Simulation summary

formula	symmetry	experimental value	theory	remark	calculated E_gap [eV]
GdPd2Ge2	I4/mmm	-	r2SCAN meta-GGA	-	0.00
TlLa2CuO6	P21/c	-	r2SCAN meta-GGA	-	0.49
MgCuP	Pnma	-	DFT (PBE)	-	0.00
BaCdSb2	I4/mmm	-	HSEsol	-	0.00
LiTaF6	R-3	-	r2SCAN0	-	10.01
Ba3Tm2O6	Cmcm	-	HSE06 hybrid DFT	4f levels left out	3.91
dicopper sulfide	P4212	Cu2S (chalcocite, P21/c): band gap 1.2 eV (direct)	r2SCAN+rVV10	-	0.00
TlLuMg3S5	P21/m	-	HSE06 with spin-orbit coupling	-	2.27
ordered Ga2Se0.5S2.5	P1	-	DD-RSH-CAM with spin-orbit coupling	-	3.13
Li5Ni2NbO8	P2	-	HSE06 hybrid DFT	-	2.67
Nb2SeI6	C2/c	-	HSE06 hybrid DFT	-	1.35
beryllium polyphosphate	P6222	-	HSE06 hybrid DFT	-	8.05
NaLiSiF6	P312	-	HSE06 hybrid DFT	-	10.10
K2CrCl4	Cmce	-	r2SCAN+rVV10	-	0.60
OsSi2P4	Cmc21	-	HSE06 hybrid DFT	-	1.26
cadmium dihydroxide	Pna21	Cd(OH)2 (P-3m1): band gap 4.45 eV (nanostructure, 40 nm, optical absorption)	HSE06 hybrid DFT	-	3.38
LiAgPdI6	C2	-	HSE06 hybrid DFT	-	0.34
Li2PO2N	Cmc21	-	DD-r2SCANH	-	9.54
molybdic anhydride	P4/nmm	MoO3 (Pnma): band gap 2.9 eV (crystalline)	DD-r2SCANH with spin-orbit coupling	-	1.00
LiYS2	Pnma	-	r2SCAN meta-GGA	-	2.69
K2Ti(BO3)2	R-3m	-	HSE06 hybrid DFT	-	3.61
Tl2HgO2	C2221	-	HSE06 hybrid DFT	-	2.06
Cs2AgWBr6	Fm-3m	-	HSE06 hybrid DFT	-	1.98
Sc6FeTe2	P-62m	band gap 0 eV (a metal, no gap)	r2SCAN meta-GGA	-	0.00
AuReO4	I41/a	-	HSE06 hybrid DFT	-	2.49
AgPb2BS4	I-42m	-	HSE06 hybrid DFT	-	0.46
Tl6SCl4	P4/mnc	-	G0W0 with spin-orbit coupling	-	2.54
Ca2H(BH4)3	Cm	-	QSGW	-	8.10
YbSbO4	I41md	-	HSE06 hybrid DFT	-	2.76
SnBrF	Pnma	-	GW (G₀W₀@r2SCAN)	-	4.35
Tl2InGaTe4	I-42m	Tl2InGaTe4 (alloy, I4/mcm): band gap 0.88 eV (photocurrent spectrum)	HSE06 hybrid DFT	-	0.94
Al2B2P2O11	Imm2	-	DD-r2SCANH	-	11.23